Simulation summary

Within r2SCAN, Li3Ag (Fm-3m) (+2.4% biaxial strain in the (001) plane, other dimensions held) is found to have a density of states within about 0.2 eV of the Fermi level of 0.344 states/eV per atom, a mean Fermi velocity of 8.351 10⁵ m/s, an energy relative to the unstrained cell of 2.888 meV/atom and a mean in-plane stress, positive in tension of 1.167 GPa.
Ge$_{3}$Si (No. 164) (uniaxial [0001] strain of +1.6%) was studied in PBE, where its mean transverse strain equals -0.201 %.
In experiments on TiAl3 (I4/mmm), the shear modulus is 93 GPa (tI8, polycrystal, average of single-crystal constants), the Young's modulus is 215 GPa, the C11 is 217.7 GPa (tetragonal, single crystal) and the C12 is 57.7 GPa (tetragonal, single crystal). Within PBE, D022 titanium trialuminide is found to have a density of states within about 0.2 eV of the Fermi level of 0.444 states/eV per atom, a mean Fermi velocity of 4.568 10⁵ m/s, a shear modulus (Hill average) of 87.08 GPa, a Young's modulus (Hill average) of 205.1 GPa, an elastic constant C11 of 193.2 GPa and an elastic constant C12 of 84.67 GPa.
Within PET-MAD-S 1.6 (machine-learned potential), MgNi$_{2}$P (No. 62) (uniaxial [001] strain of +1%) is found to have a volume of 12.6 Å³ per atom.
Hf$_{2}$Pb$_{3}$C$_{3}$Sn$_{2}$ (No. 160) (at p = 4 GPa) was studied in r2SCAN, where its density of states within about 0.2 eV of the Fermi level equals 0.466 states/eV per atom.
YInSc$_{2}$Al$_{2}$N$_{6}$ (No. 5) was studied in HSE03, where its calculated smallest direct gap equals 2.968 eV.
Within PBE+rVV10L, Al$_{4}$Ta$_{3}$C$_{6}$ (No. 166) (remark: doubtful: it includes the strain energy of another functional's geometry) is found to have a formation energy of -0.32 eV per atom.
Within LDA, Sc2GaAl3N6 (Cm) (+2% uniaxial strain along [001]) (remark: doubtful) is found to have a hole mass (harmonic mean over directions) of 4.136 m_e.
GeSiO4 (I-4) (+2.25% biaxial strain in the (001) plane) was studied in PBE, where its lattice constant a equals 5.161 Å, its lattice constant c equals 7.394 Å, its density equals 2.778 g/cm³, its mean distance to the nearest neighbour equals 1.657 Å, its shortest distance from Ge to its first shell of neighbours equals 1.756 Å and its longest distance from Ge to its first shell of neighbours equals 1.756 Å.
Within PET-OMat-S (machine-learned potential), Ga3PAs2 (Pmm2) is found to have a volume of 22.8 Å³ per atom.
A sheet of WMoTe4 (+2% biaxial strain in its plane) was studied in r2SCAN, where its electron affinity equals 3.92 eV.
ZrMoP$_{2}$ (No. 44) (uniaxial [001] strain of +1%) was studied in PBE+rVV10L, where its density of states within about 0.2 eV of the Fermi level equals 0.292 states/eV per atom, its energy relative to the unstrained cell equals 0.895 meV/atom and its uniaxial stress, positive in tension equals 1.759 GPa.
Within PBE0@PBE, octalithium plumbate (No. 148) (uniaxial [0001] strain of +1.6%, laterally clamped) is found to have a calculated band gap of 4.60 eV.
Within PBEsol, CoMo (No. 166) (remark: not the ground state) is found to have a density of states within about 0.2 eV of the Fermi level of 1.193 states/eV per atom, a mean Fermi velocity of 4.292 10⁵ m/s and a largest spin moment on one atom of 0.397 μB.
Cu4SnIn (F-43m) (at 8 GPa) was studied in BLYP (remark: doubtful), where its density of states within about 0.2 eV of the Fermi level equals 0.232 states/eV per atom.
Within revPBE, InBSb$_{2}$ (No. 156) is found to have a calculated band gap of 0.00 eV.
Within PBE, Si$_{2}$GeO$_{6}$ (No. 21) (biaxial ε$_{∥}$ = -2.4%, (001) plane) is found to have a calculated smallest direct gap of 4.491 eV.
Within GFN1-xTB (tight binding), Ti$_{4}$NbN$_{5}$ (No. 166) (uniaxial [0001] strain of +1.5%) is found to have an energy relative to the unstrained cell of 1.767 meV/atom and a uniaxial stress, positive in tension of 3.927 GPa.
Pb$_{6}$SSe$_{2}$Te$_{3}$ (No. 5) was studied in PBE, where its formation energy equals -0.46 eV per atom.
Experiment gives NbO2 (P42/mnm) a density of 5.9 g/cm³ (rutile type) and a = 4.84 Å (rutile). rutile NbO2 (P42/mnm) was studied in r2SCAN, where its density equals 5.874 g/cm³, its mean distance to the nearest neighbour equals 2.006 Å, its lattice constant a equals 4.943 Å, its lattice constant c equals 2.890 Å and its mean distance from the Nb site to its 6 nearest neighbours equals 2.052 Å.
In experiments on AlN (F-43m), the highest zone-centre phonon is 646 cm⁻¹ (film, infrared spectroscopic ellipsometry). rock-salt aluminum nitride (uniaxial [111] strain of +2%) was studied in PBEsol+D3 (remark: without LO-TO splitting), where its highest zone-center phonon frequency equals 470 cm⁻¹.
calcite (calcium carbonate) was studied in MACE-MPA-0 (machine-learned potential), where its lowest optical phonon at the zone centre (negative if imaginary) equals 109.9 cm⁻¹.
Within PET-OMAD-S (machine-learned potential), Ni$_{5}$Ge$_{3}$ (No. 15) is found to have a volume of 12.0 Å³ per atom.
When unstrained Si3N4 (P31c) is measured, the optical gap is 5.6 eV (powder, diffuse reflectance edge). α-silicon nitride (No. 159) (uniaxial [0001] strain of -1.2%) was studied in PBE, where its calculated smallest direct gap equals 4.564 eV.